Calculated properties

Calculations on hexagonal ZrCr6Ge6 (P6/mmm) (uniaxial [0001] strain of -2.25%) with r²SCAN yield a density of states within about 0.4 eV of the Fermi energy of 0.751 states/eV per atom, an E_strained − E_unstrained of 8.958 meV/atom and a uniaxial stress (tension positive) of -9.311 GPa.
With r²SCAN+D3(BJ), we obtain for triclinic C16H8N2 (P-1) (pressure: 2 GPa) a length of lattice vector a of 3.563 angstrom, a unit-cell parameter b of 8.019 angstrom, a lattice parameter c of 8.791 angstrom, a crystal density of 1.610 g/cm^3, an average nearest-neighbor distance of 1.168 angstrom and a min. H–1NN distance of 1.079 angstrom. When C16H8N2 (P-1) is measured, a = 3.798, b = 8.391, c = 9.099 Å (103 K, X-ray diffraction, on the paper's own axes).
Calculations on trigonal CsLiIrCl6 (P312) with r²SCAN yield a net spin moment of 0.11 μB/atom.
With SCAN, we obtain for trigonal Ba3Mg2Cu2As4 (P-3m1) a direction-averaged hole mass mh (harmonic mean) of 0.136 mₑ.
Calculations on orthorhombic In2Ga3As2Bi3 (Imm2) (-0.75% isotropic strain within the (001) plane) with PBEsol yield a volume of 30.0 A^3/atom.
Calculations on tetragonal NbRhAl5 (P4/mmm) with PET-OMAD-S (machine-learned potential) (remark: without LO-TO splitting) yield a highest Γ-point phonon frequency of 361 cm^-1.
With TASK, we obtain for hexagonal LiICl2 (P63/mmc) (pressure: 2 GPa) a calculated Eg^dir of 1.452 eV.
Calculations on trigonal MoSiGe (P3212) (+0.75% isotropic strain within the (11-20) plane) with PET-MAD-S 1.6 (machine-learned potential) yield an E_strained − E_unstrained of 1.928 meV/atom and a mean in-plane stress σ∥ (positive = tensile) of 2.957 GPa.
Calculations on cubic CdSc2O4 (Fd-3m) (pressure: 4 GPa) with r²SCAN yield a volume of 12.8 A^3/atom.
With vdW-DF2, we obtain for monoclinic RbCdInI4Br2 (C2) (+0.75% isotropic strain within the (001) plane) (remark: doubtful: it relaxed to a cell whose proportions differ from the given one's by over 8%) a calculated Eg^dir of 1.273 eV.
Calculations on tetragonal Co4Cu3 (I4/mmm) (-3% strain along [100], no Poisson relaxation) with PBEsol yield a net spin moment of 0.84 μB/atom.
With PBEsol, we obtain for PbIn2SnO6 (R-3) a formation enthalpy of -1.54 eV per atom.
Calculations on rocksalt TaN with r²SCAN yield a volume of 10.6 A^3/atom. When TaN (P6/mmm) is measured, the volume is 11.28 Å³/atom (diffraction).
Calculations on PbCuTiH6 (F-43m) with AM05 yield a density of states within about 0.2 eV of the Fermi energy of 0.440 states/eV per atom, a degree of spin polarisation around EF of 60.85 % and a maximum local spin moment of 0.440 μB.
Calculations on C16H22Br6F2As2Sn (P-1) with rVV10 yield a volume of 13.5 A^3/atom.
Calculations on triclinic C16H11BrO (P1) with rVV10 yield a volume of 10.2 A^3/atom.